DFT results

According to GFN1-xTB (tight binding), In4PN3 (P-43m) has a bulk modulus of 73 GPa.
According to MACE-MPA-0 (machine-learned potential), HfW2N3 (P-3m1) (remark: doubtful: it relaxed to a cell whose proportions differ from the given one's by over 8%) has a bulk modulus of 216 GPa.
At the SevenNet-0 (machine-learned potential) level, SnSi5C3Ge3 (P3m1) (remark: doubtful: it relaxed to a cell whose proportions differ from the given one's by over 8%) shows a bulk modulus of 104 GPa.
According to DFT-LDA, Pb2Ge (Fm-3m) has a bulk modulus of 49 GPa.
According to MACE-MPA-0 (machine-learned potential), SnSi7C8 (P3m1) has a bulk modulus of 204 GPa.
According to r²SCAN, ZrVCN (P4/mmm) (on the lattice of ZrNbCN) (remark: doubtful) has a bulk modulus of 174 GPa.
According to MACE-MPA-0 (machine-learned potential), In5AlP6 (Cm) has a bulk modulus of 73 GPa.
According to SevenNet-l3i5 (machine-learned potential), BaLaAlO4 (I4mm) (remark: doubtful: it relaxed to a cell whose proportions differ from the given one's by over 8%) has a bulk modulus of 112 GPa.
At the GGA-PBEsol level, InAlAsBi (R3m) shows a bulk modulus of 49 GPa.
According to PET-OMat-S (machine-learned potential), HfTi4V2N7 (R3m) has a bulk modulus of 260 GPa.
According to PBE+D3(BJ), 1T-titanium diselenide (P-3m1) has a bulk modulus of 44 GPa.
According to rev-vdW-DF2, trigonal selenium (P3121) has a bulk modulus of 24 GPa. When Se (P3121) is measured, the bulk modulus is 14.9 GPa (single crystal, high-pressure single-crystal X-ray diffraction).
According to Stillinger-Weber (force field), Zn5S4Se (R3m) has a bulk modulus of 83 GPa.
According to PET-MAD-S 1.6 (machine-learned potential), Hf3MoC4 (R-3m) has a bulk modulus of 246 GPa.
According to GGA-PBEsol, LiCuHgI4 (P222) has a bulk modulus of 23 GPa.
According to MACE-MPA-0 (machine-learned potential), In4GaAl2As7 (R3m) has a bulk modulus of 56 GPa.
According to PET-OMAD-S (machine-learned potential), InAl2N2As (Imm2) has a bulk modulus of 120 GPa.
At the MACE-MPA-0 (machine-learned potential) level, MnNi6Pt (P4/mmm) shows a bulk modulus of 196 GPa.
According to MACE-MPA-0 (machine-learned potential), PdNiGeSi (Pmc21) has a bulk modulus of 131 GPa.
According to MACE-MPA-0 (machine-learned potential), MgHfFe2Pt2 (Imm2) has a bulk modulus of 174 GPa.
At the GGA-PBEsol level, WNbSi2 (Immm) (on the lattice of TiNbSi2) shows a bulk modulus of 200 GPa.
According to SevenNet-0 (machine-learned potential), Mg3CdZn2O6 (Pm) has a bulk modulus of 113 GPa.
According to GGA-PBE, WC-type molybdenum mononitride has a bulk modulus of 348 GPa. In the lab, MoN (hexagonal delta, P63mc) shows a bulk modulus of 335 GPa (powder, synchrotron XRD in diamond-anvil cell).
At the PET-OMat-S (machine-learned potential) level, Ag4CuNiSn2 (Pm) shows a bulk modulus of 82 GPa.